DFT results

When Sn7Ge5 (Cm, #8) is calculated with DFT-r2SCAN, the ΔEf is 0.24 eV/atom.

When BiSrK (P4/nmm, #129) is calculated with DFT-r2SCAN, the theoretical min. direct gap is 1.162 eV.

We ran DFT (LDA) on Li4Rb3KTe4 (I4mm, #107) (-1.5% biaxial strain in (001), no Poisson relaxation) and found that its hole effective mass mh* harmonically averaged over directions is 0.665 m_0.

We ran DFT-HSE06 on HfCr4Se8 (P-3m1, #164) and found that its theoretical band gap Eg is 0.00 eV.

When Nb5B6 (Cmmm) (-1.6% biaxial strain in the (100) plane) is calculated with DFT-PBEsol, the electronic density of states near the Fermi level (within about 0.4 eV) is 0.264 states/eV per atom, the strain energy is 10.87 meV atom⁻¹ and the average in-plane normal stress (+ tensile, − compressive) is -10.54 GPa.

When CrTl2FCl3 (Immm, #71) is calculated with DFT-r2SCAN, the mean atomic volume is 24.6 Å³ per atom.

When NiPd2Co2 (I4mm, #107) is calculated with DFT (LDA), the mean atomic volume is 11.8 Å³ per atom.

We ran MACE-MPA-0 (machine-learned potential) on FeCuBa2O3S (P4/nmm, #129) and found that its B0 is 84 GPa.

When Hf3Zr2CrN6 (P2/m) (-1% uniaxial strain along [100]) is calculated with DFT-r2SCAN, the electronic density of states near the Fermi level (within about 0.4 eV) is 0.298 states/eV per atom, the spin polarization near EF is -3.95 % and the largest single-site spin moment (m_max) is 2.440 μ_B.

When K2MnBr4 (I4/mmm) is calculated with DFT-HSE06 (remark: not the ground state), the theoretical density is 3.182 g cm⁻³, the mean nearest-neighbour distance is 2.841 Å, the a-axis length is 5.363 Å, the c lattice constant is 16.43 Å and the ⟨d⟩ from the K site to its 9 NNs is 3.623 Å.

When SbPOCl8 (Pnma, #62) (at p = 1 GPa) is calculated with HSE06+D3(BJ), the mean atomic volume is 24.1 Å³ per atom. Experimentally, SbPOCl8 (Pnma) at ambient pressure has a volume of 26.86 Å³/atom (diffraction).

We ran N12 on Ir4La2Mg3Ca (C222, #21) and found that its mean atomic volume is 21.1 Å³ per atom.

When MgBi2Te4 (R-3m) is calculated with PET-MAD-S 1.6+D3(BJ) (machine-learned potential), the mean atomic volume is 32.2 Å³ per atom.

When tetradymite-type Sb2SeTe2 (R-3m) (-3% biaxial strain in the (11-20) plane, other dimensions held) is calculated with vdW-DF-cx, the strain energy is 18.26 meV atom⁻¹ and the average in-plane normal stress (+ tensile, − compressive) is -3.487 GPa.

We ran BEEF-vdW on SnCr2FeO6 (R3, #146) and found that its electronic density of states near the Fermi level (within about 0.2 eV) is 0.503 states/eV per atom, its spin polarization near EF is 100 % and its largest single-site spin moment (m_max) is 3.559 μ_B.

When TaW3 (Immm) (+3% biaxial strain in the (100) plane) is calculated with EAM (force field), the mean atomic volume is 16.9 Å³ per atom.

When Ga4Mn (Im-3m, #229) ((110)-plane biaxial strain: +1%) is calculated with DFT-PBEsol (remark: not the ground state), the strain energy is 2.228 meV atom⁻¹ and the average in-plane normal stress (+ tensile, − compressive) is 2.123 GPa.

When SiC (P3m1) (+1% uniaxial strain along [1-100]) is calculated with DFT-HSE06, the mean atomic volume is 10.3 Å³ per atom. As measured, unstrained SiC (R3m) has a volume of 10.35 Å³/atom (diffraction).

We ran DFT-HSE06 on Sc4P3S (Cmmm, #65) ((100)-plane biaxial strain: +0.8%) and found that its electronic density of states near the Fermi level (within about 0.2 eV) is 0.181 states/eV per atom.

When ZnSnPb2Te4 (C2/m, #12) is calculated with SOGGA (remark: doubtful: it includes the strain energy of another functional's geometry), the ΔEf is -0.26 eV/atom.

When VNbLaSi2C (P4/mmm, #123) is calculated with DFT-PBEsol, the electronic density of states near the Fermi level (within about 0.4 eV) is 0.597 states/eV per atom.

We ran BLYP on Cd2Mg2SeTe3 (Amm2, #38) (remark: doubtful: it includes the strain energy of another functional's geometry) and found that its ΔEf is -0.84 eV/atom.

We ran DFT-PBEsol on Cd3Au2Sc2 (R-3m, #166) ((0001)-plane biaxial strain: -1.2%) and found that its mean atomic volume is 19.7 Å³ per atom.

We ran RPA@r²SCAN on V2La2B3 (C2/m, #12) and found that its ΔEf is -0.04 eV/atom.

When NiTaGe (Pnma, #62) is calculated with DFT-r2SCAN, the optical reflectance for 589 nm light is 50.22 %, the n(589 nm) is 3.743, the k at 589 nm is 2.753, the n(193 nm) is 2.100 and the k at 193 nm is 2.207.

We ran DFT-PBEsol on orthorhombic MgSiN2 (Pna21) (at 4 GPa) and found that its energy at which optical absorption first reaches 10 per micrometre is 5.364 eV, its optical reflectance for 589 nm light is 13.73 %, its n(589 nm) is 2.177, its k at 589 nm is 0.000, its n(193 nm) is 2.936 and its k at 193 nm is 0.904.

When cinnabar (HgS) (P3_221, #154) is calculated with PBE0@PBE, the theoretical band gap Eg is 2.84 eV. In the lab, HgS (P3221) shows a band gap of 2.0 eV (α (cinnabar, hexagonal)).

We ran DFT-HSE06 on 2H delafossite AlCuO2 and found that its a-axis length is 2.855 Å, its c lattice constant is 11.31 Å, its theoretical density is 5.099 g cm⁻³ and its mean nearest-neighbour distance is 1.876 Å. When it is measured, a = 2.863, c = 11.314 Å (delafossite, 2H). When AlCuO2 (rhombohedral, R-3m) is measured, the density is 5.104 g/cm³ (X-ray).

When NbC (P-6m2, #187) ([0001] axis strained by +1.6%, remaining dimensions unchanged) is calculated with HSE12, the theoretical band gap Eg is 0.00 eV. Experimentally, unstrained NbC (NaCl type, Fm-3m) has a band gap of 0 eV (a metal, no gap).

When Sc2CaO4 (Pnma, #62) is calculated with DFT-r2SCAN, the first-shell Ca bond distance (max.) is 2.650 Å.

When Ga2SSe2 (R3m, #160) is calculated with r²SCAN+rVV10 (remark: doubtful: it includes the strain energy of another functional's geometry), the ΔEf is -0.58 eV/atom.

When Al4Pt5Mg (P4/mmm, #123) is calculated with DFT-r2SCAN, the electronic density of states near the Fermi level (within about 0.2 eV) is 0.354 states/eV per atom, the elastic modulus C11 is 169.6 GPa, the elastic modulus C12 is 193.1 GPa, the elastic modulus C13 is 179.2 GPa, the elastic modulus C33 is 196.5 GPa and the elastic modulus C44 is 87.09 GPa.